Computed values

compound & symmetry & system & experimental value & functional & remark & result \\
\hline
B$_{3}$AlN$_{2}$As$_{2}$ & P3m1, No. 156 & - & - & rSCAN & - & electronic density of states near the Fermi level (within about 0.2 eV) 0.023 states/eV per atom \\
WIrCoNi & Pmmm, No. 47 & - & - & LDA & - & average volume per atom 12 A^3/atom \\
SnSi3O8 & R3m & - & - & MACE-MPA-0 (machine-learned potential) & without LO-TO splitting & maximum zone-center phonon frequency (no LO-TO splitting) 1196 cm⁻¹ \\
orthorhombic-II zirconia & - & - & ZrO2 (monoclinic, P21/c): smallest direct gap 5.3 eV (electron energy loss spectroscopy) & HSE06@PBE & - & calculated direct gap E$_{g}$,dir 4.776 eV \\
PtVSi & F-43m, No. 216 & - & - & PBEsol & - & calculated band-gap energy 0.0 eV \\
Li$_{3}$Cd & Fm-3m, No. 225 & at the lattice parameters of Li$_{3}$Au & - & LDA & - & elastic modulus C$_{44}$ 30.06 GPa; Poisson's ratio (Hill) 0.366 \\
gadolinium cuprate (Gd$_{2}$CuO$_{4}$) & I4/mmm, No. 139 & uniaxial strain ε = -0.5% along [110] & unstrained Gd2CuO4 (I4/mmm): band gap 1.41 eV (powder, diffuse reflectance) & PBEsol & - & calculated band-gap energy 0.0 eV \\
Au2In3Sn & R3m & - & - & r²SCAN & - & average volume per atom 24 A^3/atom \\
TiAl$_{2}$ & Cmmm, No. 65 & uniaxial strain ε = +2.25% along [001] & - & PBEsol & - & electronic density of states near the Fermi level (within about 0.2 eV) 0.431 states/eV per atom; E(ε) − E(0) 3.799 meV/atom; uniaxial stress (tension positive) 3.542 GPa \\
CaTiO2S & P4/mmm & - & - & revPBE & - & calculated direct gap E$_{g}$,dir 1.356 eV \\
fluorite titanium dioxide & - & - & TiO2 (phase not stated): band gap 3.2 eV (bulk) & HSEsol & - & calculated band-gap energy 2.5 eV \\
sodium chromite (NaCrO$_{2}$) & C2/m, No. 12 & uniaxially strained by +3% along [001], zero transverse strain & - & r²SCAN & - & calculated band-gap energy 2.6 eV \\
cesium iodide (CsI) & Fm-3m, No. 225 & (001) plane strained biaxially by +3%, remaining dimensions unchanged & - & PBEsol & - & lowest zone-centre optic mode frequency (negative when imaginary) 47.02 cm⁻¹ \\
palladium disulfide (PdS$_{2}$) & Pbca, No. 61 & - & - & PBE+D3(BJ) & - & electronic density of states near the Fermi level (within about 0.4 eV) 0.212 states/eV per atom \\
TiMoSi$_{2}$ & Pmn2$_{1}$, No. 31 & strained +4.5% in shear between [001] and [100] & - & PET-MAD-S 1.6 (machine-learned potential) & doubtful: it relaxed to a cell whose proportions differ from the given one's by over 8% & E(ε) − E(0) 9.772 meV/atom; shear stress τ 4.843 GPa \\
AuCo$_{2}$BiO$_{4}$ & C2/m, No. 12 & - & - & PBEsol & - & formation energy -0.9 eV per atom \\